Calculated properties

Formula & Symmetry & Case & Theory & Remark & Computed band gap [eV] & experiment \\
\hline
WMo3S8 & Cm & - & vdW-DF-cx & doubtful: the k-points may have missed a band edge, or a crossing of bands & 0.8 & - \\
rhombohedral Ba$_{4}$PdO$_{6}$ & R$\bar{3}$c & biaxially strained by +0.8% in the (10$\bar{1}$0) plane & PBE & - & 1.2 & - \\
triclinic ordered ZnSn$_{0.5}$Si$_{0.25}$Ge$_{0.25}$N$_{2}$ & P1 & biaxially strained by -1% in the (001) plane & PW91 & - & 1.4 & - \\
Ge3Bi2Te6 & R3m & +1% biaxial strain in the (0001) plane, other dimensions held & LDA & - & 0.0 & unstrained Ge3Bi2Te6 (R-3m): band gap = 0.24 eV (0 K) \\
rhombohedral BaAu$_{4}$Sb$_{2}$ & R$\bar{3}$m & - & revTPSS & - & 0.0 & - \\
tetragonal ordered Hf$_{0.5}$Zr$_{0.5}$O$_{2}$ & P$\bar{4}$m2 & uniaxially strained by +3% along [110] & HSE06@PBE & - & 6.0 & - \\
BePdF6 & R-3 & -1.2% biaxial strain in the (0001) plane & revPBE & - & 1.6 & - \\
tetragonal TaZrCu & I4mm & - & r2SCAN & - & 0.0 & - \\
trigonal VGaC2 & P3m1 & -2.25% [0001] uniaxial strain & LDA & - & 0.3 & - \\
rhombohedral LiBiTe$_{2}$ & R$\bar{3}$m & - & HSE06@PBE & - & 1.5 & - \\
monoclinic ordered Al$_{1.5}$In$_{0.5}$O$_{3}$ & Pc & - & PBE0@PBE & - & 6.0 & - \\
Te3MoO12 & P4 & on the lattice of W3MoO12 & HSE06 & - & 1.8 & - \\
SrPbPI & R3m & - & GLLB-SC & - & 2.6 & - \\
HfO2 & Pca21 & - & revPBE & - & 4.6 & HfO2 (phase not stated): band gap = 6.0 eV (gate dielectric) \\
hexagonal MoSSe & P$\bar{6}$m2 & sheared by +2.25% between the [1$\bar{1}$00] and [0001] axes & HSE06 & - & 1.1 & MoSSe (P3m1): band gap = 1.96 eV (film, 1 layer, 13 K, scanning tunnelling spectroscopy) \\
rhombohedral InGa$_{4}$AlP$_{6}$ & R3 & - & LDA & - & 1.2 & - \\